Calculated properties

| formula | symmetry | case | lab value | method | remark | result |
|---|---|---|---|---|---|---|
| NaMgAs | P4/nmm | (001) surface, 21.6 Å film | - | HSE03 | - | calculated energy gap 1.49 eV |
| ordered Ge0.5Si0.5O2 | P2_1 | (001) surface, 14.1 Å slab | - | DFT-PBEsol | - | VBM depth below vacuum 8.08 eV |
| Hf2Ti2AuZn | Cm | - | - | optB88-vdW | - | density of states within about 0.4 eV of the Fermi energy 0.721 states/eV per atom |
| 4H-ZnS | - | neutral sulfur vacancy (site 1 of 2), 32-site supercell, μ_Zn at the Zn-rich limit | - | DFT-PBEsol | - | formation enthalpy 2.10 eV |
| GeSiCSn | Pm | - | - | r2SCAN+SOC | - | density of states within about 0.4 eV of the Fermi energy 0.081 states/eV per atom |
| ordered Ga0.5Al0.5P | R3m | (11-20) surface, 5.8 Å slab | - | PW91 | - | electron affinity χ 5.13 eV |
| HfSn2S6 | C2/m | - | - | DFT-r2SCAN | - | electron effective mass 0.73 m₀ |
| oP10-FeB4 | - | (010) surface, 5.3 Å slab | - | DFT-PBE | doubtful | work function φ 5.98 eV |
| HfTiO4 | Pmma | (100) surface, 7.8 Å film | HfTiO4 (orthorhombic, Pbcn): optical gap = 3.42 eV (film, annealed, indirect allowed transition, XPS Hf:Ti 0.38:0.62, optical absorption) | DFT-r2SCAN | - | calculated energy gap 2.80 eV |
| Ag2GeS3 | Cmc21 | (100) surface, 11.7 Å film | - | PBEsol+D3(BJ) | - | VBM depth below vacuum 5.63 eV |
| MgV2O6 | C2/m | neutral vanadium vacancy, 27-atom cell, chemical potentials of the pure elements | - | DFT-r2SCAN | doubtful: it includes the strain energy of another functional's geometry | formation enthalpy 11.41 eV |
| ordered Mg2Si0.5Ge0.5 | R-3m | (11-20) surface, 4.5 Å slab | - | DFT-PBE | doubtful: it includes the strain energy of another functional's geometry | E_surf 0.72 J/m^2 |
| 2H-WS2 | P63/mmc | sheet, 3 layers | WS2 (R3m): ionisation energy = 5.74 eV (film, 1 layer) | r2SCAN+rVV10 | - | VBM depth below vacuum 5.40 eV |
| Cd5S2Se2Te | I-4m2 | - | - | DFT-r2SCAN | - | a-axis length 4.348 Å; c 30.27 Å; calculated density 5.290 g/cc; mean nearest-neighbour distance 2.629 Å; minimum interatomic distance 2.568 Å |
| K4ZnAs2 | R-3m | neutral interstitial lithium, cell size N_atoms = 28 | - | DFT-PBEsol | - | displacement d_max of the most displaced host atom 2.924 Å |
| full-Heusler TiAlRu2 | - | (110) surface, 6.4 Å slab | - | DFT-PBE | doubtful: it includes the strain energy of another functional's geometry | E_surf 2.30 J/m^2 |
| AlBSb2 | R3m | zinc substitutional on boron, 1/7 substitution | - | DFT-r2SCAN | - | substitutional energy -1.79 eV |
| CdI2-type MnI2 | - | - | - | WC | not the ground state | magnetic moment 1.67 Bohr magnetons per atom |
| HfSnSe2Te2 | Pm | 2D slab, N = 2 layers | - | DFT-r2SCAN | doubtful | density of states within about 0.2 eV of the Fermi energy 0.227 states/eV per atom |
| hexagonal close-packed Ru | - | (10-10) surface, 14.0 Å slab | bulk Ru (P63/mmc): band gap = 0 eV (a metal, no gap) | DFT-r2SCAN | - | calculated energy gap 0.00 eV |
| H4NBr | P-43m | (110) surface, 14.0 Å film | - | PBE+D3 | - | E_surf 0.31 J/m^2 |
| GeSi2 | P3m1 | (11-20) surface, 5.8 Å film, hydrogen-capped | - | DFT-PBE | - | calculated smallest direct gap 1.509 eV |
| HfSiSe | P4/nmm | - | volume = 18.27 Å³/atom (diffraction) | CHGNet 0.3.0+D3(BJ) (machine-learned potential) | - | average volume per atom 19.0 Å³/atom |
| Co3Ni2 | C2/m | - | Co0.6Ni0.4 (alloy, Fm-3m): saturation moment per atom = 1.33 μB | DFT-r2SCAN | - | magnetic moment 1.36 Bohr magnetons per atom |